Calculated properties

formula	symmetry	system	method	remark	result	experiment
MoSiC$_{2}$	P3m1	-1.5% [0001] uniaxial strain	SCAN	-	density of states within about 0.2 eV of the Fermi level 0.302 states/eV per atom; mean Fermi velocity 3.478 10⁵ m/s	-
Li4SnSiP4	Amm2	at 6 GPa	DFT (PBEsol)	-	density of states within about 0.2 eV of the Fermi level 0.186 states/eV per atom	-
GaAlNAs	Pmm2	[001], [100] shear strain component = +1.8%	DFT (PBE)	-	density of states within about 0.2 eV of the Fermi level 0.163 states/eV per atom; mean Fermi velocity 4.740 10⁵ m/s; energy relative to the unstrained cell 1.171 meV/atom; shear stress 1.265 GPa	-
HfVS$_{4}$ (hafnium vanadium sulfide)	P$\bar{6}$m2	+1.6% (0001) biaxial strain	DFT-LDA	-	density of states within about 0.2 eV of the Fermi level 0.441 states/eV per atom; spin polarisation near the Fermi level -51.32 %; largest spin moment on one atom 0.623 μB	-
L12 Ni$_{3}$Ge	Pm$\bar{3}$m	keeping the Ni$_{3}$Si lattice	DFT (PBEsol)	doubtful	density of states within about 0.2 eV of the Fermi level 0.448 states/eV per atom	-
HfSnS$_{2}$Te$_{2}$	-	two-dimensional (2D) nanosheet, -1.5% in-plane uniaxial strain perpendicular to the shortest lattice vector	RPBE	-	density of states within about 0.2 eV of the Fermi level 0.253 states/eV per atom	-
HfTa$_{2}$Nb$_{2}$C$_{5}$ (hafnium tantalum niobium carbide)	R$\bar{3}$m	-	DFT (PBEsol)	-	density of states within about 0.2 eV of the Fermi level 0.276 states/eV per atom	-
CrSbS$_{3}$	-	two-dimensional (2D) nanosheet, both in-plane lattice constants changed by +1.2%	DFT-LDA	-	density of states within about 0.2 eV of the Fermi level 0.522 states/eV per atom; spin polarisation near the Fermi level 72.79 %; largest spin moment on one atom 2.436 μB	-
beta-Co	-	-	r2SCAN meta-GGA	-	density of states within about 0.2 eV of the Fermi level 0.643 states/eV per atom; mean Fermi velocity 5.485 10⁵ m/s; spin polarisation near the Fermi level -59.81 %; shear modulus (Hill average) 106.2 GPa; Young's modulus (Hill average) 272.1 GPa; elastic constant C11 280.9 GPa	Young's modulus = 199.7 GPa (β (fcc), 298 K), C11 = 225 GPa (298 K); Co (P63/mmc): shear modulus = 76.5 GPa
Ti$_{5}$NiBSi$_{2}$	Amm2	biaxially strained by +2% in the (001) plane, cell otherwise fixed	DFT (PBE)	-	density of states within about 0.2 eV of the Fermi level 0.952 states/eV per atom	-
K$_{2}$TlIn intermetallic	F$\bar{4}$3m	-1.6% [110] uniaxial strain	DFT (PBE)	-	density of states within about 0.2 eV of the Fermi level 0.254 states/eV per atom; mean Fermi velocity 5.378 10⁵ m/s; energy relative to the unstrained cell 0.482 meV/atom; uniaxial stress, positive in tension -0.229 GPa	-
MoNbS2Se2	P3m1	on the lattice of MoReS2Se2	DFT-LDA	-	density of states within about 0.2 eV of the Fermi level 0.506 states/eV per atom	-
Hf3CoRu2B3	Amm2	-	SCAN	doubtful: the average over energy may be far from the value at the Fermi level itself, and can even change the other way	density of states within about 0.2 eV of the Fermi level 0.230 states/eV per atom	-
WC-type NbN	-	+1% [0001] uniaxial strain	DFT (PBEsol)	-	density of states within about 0.2 eV of the Fermi level 0.112 states/eV per atom; energy relative to the unstrained cell 2.312 meV/atom; uniaxial stress, positive in tension 7.413 GPa	-
MoTaAs$_{3}$ (molybdenum tantalum arsenide)	C2/m	-0.5% [100] uniaxial strain	DFT (PBE)	-	density of states within about 0.2 eV of the Fermi level 0.420 states/eV per atom; energy relative to the unstrained cell 0.178 meV/atom; uniaxial stress, positive in tension -0.698 GPa	-
FeCo$_{4}$ intermetallic	I4/mmm	-	LAK	-	density of states within about 0.2 eV of the Fermi level 0.607 states/eV per atom; spin polarisation near the Fermi level -62.38 %; largest spin moment on one atom 2.830 μB	-
ZnSnN$_{2}$ (zinc tin nitride)	P$\bar{6}$m2	-	r2SCAN+rVV10	-	density of states within about 0.2 eV of the Fermi level 0.178 states/eV per atom; mean Fermi velocity 2.934 10⁵ m/s	-
C15 LaNi$_{2}$	Fd$\bar{3}$m	biaxially strained by -4.5% in the (001) plane, cell otherwise fixed	DFT (PBE)	-	density of states within about 0.2 eV of the Fermi level 0.597 states/eV per atom; energy relative to the unstrained cell 52.13 meV/atom; mean in-plane stress, positive in tension -12.56 GPa	-
MnP-type IrSi	-	at a pressure of 2.5 GPa	MS2	-	density of states within about 0.2 eV of the Fermi level 0.367 states/eV per atom	-
L12 Pt$_{3}$Mn	-	-	DFT (PBEsol)	-	density of states within about 0.2 eV of the Fermi level 0.795 states/eV per atom; mean Fermi velocity 3.979 10⁵ m/s; spin polarisation near the Fermi level 28.20 %; largest spin moment on one atom 3.683 μB	ordered moment = 3.6 μB (for Mn, 77 K, neutron diffraction with magnetization)
TiZr$_{2}$TaSi$_{4}$ (titanium zirconium tantalum silicide)	Pmm2	+0.8% [010] uniaxial strain	DFT (PBE)	-	density of states within about 0.2 eV of the Fermi level 0.537 states/eV per atom; energy relative to the unstrained cell 0.433 meV/atom; uniaxial stress, positive in tension 0.985 GPa	-
AuCu3-type LaTl$_{3}$	-	-	WC	-	density of states within about 0.2 eV of the Fermi level 0.534 states/eV per atom; mean Fermi velocity 6.349 10⁵ m/s	-
WAl$_{2}$ intermetallic	I4/mmm	-	DFT (PBEsol)	-	density of states within about 0.2 eV of the Fermi level 0.800 states/eV per atom; mean Fermi velocity 3.766 10⁵ m/s	-
Sn2C	Imma	on the lattice of Ge2C	DFT (PBEsol)	-	density of states within about 0.2 eV of the Fermi level 0.393 states/eV per atom	-